Simulation summary

According to DFT-r2SCAN, Cu2TlCsCl4 (space group No. 23) has a volume of 31 Å³ per atom.
At the r2SCAN+rVV10 level, MnCrSe4 (space group No. 12) shows a volume of 21 Å³ per atom.
At the DFT-r2SCAN level, Sn2PbCa3O9 (space group No. 164) shows a volume of 14 Å³ per atom.
At the MACE-MPA-0 (machine-learned potential) level, Al8SiCN4S2 (space group No. 38) shows a volume of 14 Å³ per atom.
According to DFT-PBEsol, MnCuIn2S4 (space group No. 38) has a volume of 22 Å³ per atom.
At the MACE-MPA-0 (machine-learned potential) level, Al3Mo2 (space group No. 139) shows a volume of 16 Å³ per atom.
At the MACE-MPA-0 (machine-learned potential) level, Ru7Ag (space group No. 225) shows a volume of 14 Å³ per atom.
At the rev-vdW-DF2 level, Mo3TiSe5Te3 (space group No. 8) (ε_biax = +2.25% in the (100) plane) shows a volume of 23 Å³ per atom.
At the PET-OMat-S (machine-learned potential) level, V2TaC2 (space group No. 194) shows a volume of 12 Å³ per atom.
According to DFT-PBEsol, ordered Ba1.5Sr1.25Ca0.25Mg (space group No. 12) has a volume of 46 Å³ per atom.
Measurements on unstrained TaS2 (P63/mmc) find a volume of 19.18 Å³/atom (diffraction). According to r2SCAN+D3(BJ), 2H-TaS2 (space group P63/mmc) (-1.2% uniaxial strain along [1-100]) has a volume of 19 Å³ per atom.
According to DFT-PBEsol, LiNa2SbS4 (space group No. 82) (I-4 chemical order, 33% hetero-pairs) has a volume of 22 Å³ per atom.
At the DFT-r2SCAN level, NpH2 (space group No. 225) (ε_biax = +1.6% in the (001) plane) (remark: not the ground state) shows a volume of 12 Å³ per atom.
At the DFT-r2SCAN level, Tl3AlNi6Y2 (space group No. 12) (ε_biax = +2% in the (100) plane) shows a volume of 17 Å³ per atom.
According to DFT-HSE06, GaAuNa2F6 (space group No. 12) (ε_biax = -1% in the (100) plane) has a volume of 15 Å³ per atom.
At the PET-OMat-S (machine-learned potential) level, Hf3Y4 (space group No. 139) shows a volume of 27 Å³ per atom.